* Ra₃Sr₃Se₂O₄ (P1̄): DFT-r2SCAN (remark: without LO-TO splitting) maximum zone-center phonon frequency (no LO-TO splitting) 416 cm⁻¹
* InVO₄ (I4₁/a): CAM-B3LYP (remark: without LO-TO splitting) maximum zone-center phonon frequency (no LO-TO splitting) 882 cm⁻¹; vs lab value: InVO4 (Cmcm): highest zone-centre phonon 918 cm⁻¹ (Raman)
* InAl4P3As2 (R3m), at 4.5 GPa: DFT-r2SCAN (remark: without LO-TO splitting) maximum zone-center phonon frequency (no LO-TO splitting) 490 cm⁻¹
* Cd4HgSeTe4 (I-4), +1.2% uniaxial strain along [110]: PET-MAD-S 1.6 (machine-learned potential) (remark: without LO-TO splitting) maximum zone-center phonon frequency (no LO-TO splitting) 165 cm⁻¹
* HfIr₂ (Cmmm): DFT-r2SCAN (remark: without LO-TO splitting) maximum zone-center phonon frequency (no LO-TO splitting) 184 cm⁻¹
* BaMgAsBr (P4/nmm), under biaxial strain of +2% in the (110) plane: PET-OMAD-S (machine-learned potential) (remark: without LO-TO splitting) maximum zone-center phonon frequency (no LO-TO splitting) 262 cm⁻¹
* TlMgAlCl₆ (P312): vdW-DF2 (remark: without LO-TO splitting) maximum zone-center phonon frequency (no LO-TO splitting) 343 cm⁻¹
* Be₆S₅O (P31m), (0001) plane strained biaxially by +1.6%, remaining dimensions unchanged: DFT-PBEsol (remark: without LO-TO splitting) maximum zone-center phonon frequency (no LO-TO splitting) 655 cm⁻¹